PET-OMAD-S (machine-learned potential) predicts that cubic RbSnI3 has a volume of 45.6 Å³/atom. As measured, RbSnI3 (Pnma) has a volume of 41.84 Å³/atom (diffraction).
PBEsol predicts that HfZr2NbN4 in P-6m2 has a volume of 11.3 Å³/atom.
r2SCAN predicts that Nb2Mo3 in C2/m has a volume of 16.5 Å³/atom.
PBEsol gives W2Mo5 in C2/m a volume of 15.4 Å³/atom.
PBE gives Ba2ZnN2 in I4/mmm a volume of 22.8 Å³/atom. Measurements on it find a volume of 22.51 Å³/atom (diffraction).
PBE+D3 gives Al4P2S3 in P-6m2 a volume of 18.6 Å³/atom.
PBE gives cerussite (PbCO3) a volume of 14.1 Å³/atom. Experiment gives it a volume of 13.54 Å³/atom (diffraction).
r2SCAN+D3(BJ)-ATM gives NaLiH2 in P4/mmm a volume of 10.9 Å³/atom.
PBEsol gives chalcopyrite AgInSe2 in I-42d a volume of 27.2 Å³/atom. Experimentally, it has a volume of 27.00 Å³/atom (diffraction).
PET-OMat-S (machine-learned potential) gives Hg2SeTe in P3m1 a volume of 33.9 Å³/atom.
PBEsol gives MgO2 in R-3m a volume of 10.0 Å³/atom.
PBEsol predicts that ZrHfGe2Si2 in C2 has a volume of 16.7 Å³/atom.
PET-MAD-S 1.6 (machine-learned potential) predicts that HfZrSe4 in Pc has a volume of 23.1 Å³/atom.
PBEsol predicts that Ta3CN2 in Amm2 has a volume of 11.5 Å³/atom.
PET-OMAD-S+D3(BJ) (machine-learned potential) predicts that Hf3SSe5 in Cm has a volume of 22.2 Å³/atom.
LDA predicts that Cu3Sn in Pmmn has a volume of 13.3 Å³/atom. When it is measured, the volume is 14.05 Å³/atom (diffraction).
PBE+D3(BJ) predicts that MoSeS in Pm has a volume of 18.6 Å³/atom.
PBEsol gives beta-quartz GeO2 a volume of 16.4 Å³/atom. In experiments on GeO2 (P42/mnm), the volume is 9.23 Å³/atom (diffraction).
PET-OMat-S (machine-learned potential) gives YNi5 in P6/mmm a volume of 13.5 Å³/atom. Experiment gives it a volume of 13.65 Å³/atom (diffraction).
vdW-DF2 gives Sc2AlN3 in Immm a volume of 11.2 Å³/atom.
SevenNet-l3i5 (machine-learned potential) predicts that In2GaAs3 in Cm has a volume of 27.6 Å³/atom.
PET-OMat-S (machine-learned potential) predicts that Li2Ag2Cl3Br in R3m has a volume of 20.6 Å³/atom.
PBE gives K2AgBi in Cmcm a volume of 37.1 Å³/atom. When K2AgBi (C2221) is measured, the volume is 35.01 Å³/atom (diffraction).
PET-OMAD-S+D3(BJ) (machine-learned potential) gives HfZrBr8 in P2 a volume of 29.4 Å³/atom.
PBEsol gives AuCu2Sn in Ama2 a volume of 15.8 Å³/atom.
PBE gives Li2CuW2O8 in P-1 a volume of 11.3 Å³/atom. Experimentally, Li2CuW2O8 (P-1) has a volume of 10.64 Å³/atom (diffraction).
PBE gives Mg2Cd in Cmcm a volume of 21.8 Å³/atom.
EAM (force field) gives NiFe in Pmma a volume of 11.4 Å³/atom. In the lab, NiFe (P4/mmm) shows a volume of 11.49 Å³/atom (diffraction).
LDA predicts that Ga6As2PSb3 in P31m has a volume of 24.7 Å³/atom.
PET-OMat-S (machine-learned potential) predicts that Zr4AsP7 in Pm has a volume of 17.2 Å³/atom.
PBEsol gives HfTaTi2O8 in C2/m a volume of 11.3 Å³/atom.
LDA predicts that K8Sn3SiO12 in Pm has a volume of 15.7 Å³/atom.